crystal; space group; case; functional; remark; volume per atom [Å3/atom]; experiment
MnGa2Sn6; P-62m; -; HSE06; not the ground state; 24; -
ZnPt2In; Pmm2; +0.5% biaxial strain in the (010) plane; r2SCAN; -; 16; -
HfSnGe2O8; I-4; -; PBEsol; -; 10; -
GaAl2As3; Imm2; -; SCAN+rVV10; -; 23; -
cubic spinel germanium(IV) nitride; -; at 10 GPa; TM; -; 10; -
NbSnS2Se2; P-6m2; at 1.5 GPa; r2SCAN+D3(BJ); -; 21; -
ordered Sr0.75Ca0.25Se2; P2; -; r2SCAN; -; 29; -
Zr4AsN2S; P-6m2; -; MACE-MPA-0 (machine-learned potential); -; 16; -
V2Al; Cmcm; -; r2SCAN+D3(BJ)-ATM; -; 14; -
Rb3WS4; I-43m; -; LDA; -; 29; -
ordered Cd0.5Hg0.25Zn0.25Te0.25Se0.5S0.25; Pm; -; HSE06; -; 28; -
ordered SrGaAlTe0.5S3.5; Cm; -; WC; -; 24; -
CuAlCOCl4; P-1; -; rVV10; -; 23; volume 24.41 Å³/atom (298 K, diffraction)
Na3Ta2BiO9; P-3m1; -; PBEsol; -; 13; -
Li12Bi3Sb; Pm-3m; -; r2SCAN; -; 18; -
InAl3AsBi3; Amm2; -; r2SCAN; -; 31; -